First-principles data

formula & space group & system & functional & remark & result & observed \\
\hline
HgPbTe$_{2}$ & Amm2 & P = 4 GPa & HSE & - & density of states within about 0.2 eV of the Fermi level 0.318 states/eV per atom; mean Fermi velocity 5.312 10⁵ m/s & - \\
C$_{2}$Cr$_{3}$MoNb & Cm & uniaxial [001] strain of -2% & r²SCAN & doubtful: the average over energy may be far from the value at the Fermi level itself, and can even change the other way & density of states within about 0.2 eV of the Fermi level 0.574 states/eV per atom & - \\
BiTi$_{2}$ & I4/mmm & P = 2 GPa & r²SCAN & - & density of states within about 0.2 eV of the Fermi level 1.022 states/eV per atom & - \\
BaBiO$_{3}$ (barium bismuth oxide) & Pm$\bar{3}$m & P = 6 GPa & r²SCAN & - & density of states within about 0.2 eV of the Fermi level 0.145 states/eV per atom & - \\
Co4N & Pm-3m & - & vdW-DF2 & - & density of states within about 0.2 eV of the Fermi level 1.468 states/eV per atom; spin polarisation near the Fermi level -80.58 %; largest spin moment on one atom 1.916 μB & Co4N (Pm-3m): ordered moment 1.75 μB (film, for Co, 17 K, polarised neutron reflectivity at 0.5 T) \\
Pd$_{3}$V & P6$_{3}$/mmc & - & MVS & - & density of states within about 0.2 eV of the Fermi level 0.753 states/eV per atom; spin polarisation near the Fermi level 67.94 %; largest spin moment on one atom 1.307 μB & - \\
IrNi$_{3}$Ti$_{4}$ & R$\bar{3}$m & - & r²SCAN & - & density of states within about 0.2 eV of the Fermi level 1.159 states/eV per atom & - \\
FeIn$_{3}$Rh$_{2}$ & P4/mmm & - & HSE & not the ground state & density of states within about 0.2 eV of the Fermi level 0.285 states/eV per atom; spin polarisation near the Fermi level 1.57 %; largest spin moment on one atom 2.754 μB & - \\
δ-tungsten mononitride & P$\bar{6}$m2 & +4.5% shear deformation between [0001] and [1$\bar{1}$00] & HSE & - & density of states within about 0.2 eV of the Fermi level 0.442 states/eV per atom; mean Fermi velocity 7.911 10⁵ m/s; energy relative to the unstrained cell 8.911 meV/atom; shear stress 5.970 GPa & - \\
Fe3CoSi4 & R3 & - & DFT-LDA & - & density of states within about 0.2 eV of the Fermi level 0.866 states/eV per atom; spin polarisation near the Fermi level 13.32 %; largest spin moment on one atom 0.371 μB & - \\
As$_{2}$SeSn$_{2}$ & R$\bar{3}$m & - & DFT-LDA & - & density of states within about 0.2 eV of the Fermi level 0.514 states/eV per atom & - \\
AuK$_{2}$ & P6/mmm & - & LAK & - & density of states within about 0.2 eV of the Fermi level 0.375 states/eV per atom; mean Fermi velocity 6.382 10⁵ m/s & - \\
C$_{5}$HfNb$_{2}$Si$_{2}$ & R3m & -4.5% isotropic strain within the (0001) plane & HSE & - & density of states within about 0.2 eV of the Fermi level 0.277 states/eV per atom & - \\
ScTaAu8 & P4/m & - & r²SCAN+SOC & - & density of states within about 0.2 eV of the Fermi level 0.311 states/eV per atom & - \\
SSnTe & P2/m & - & r²SCAN+SOC & - & density of states within about 0.2 eV of the Fermi level 0.138 states/eV per atom & - \\
AuGa$_{2}$NiZn$_{4}$ & P4/mmm & - & HSE & - & density of states within about 0.2 eV of the Fermi level 0.237 states/eV per atom & - \\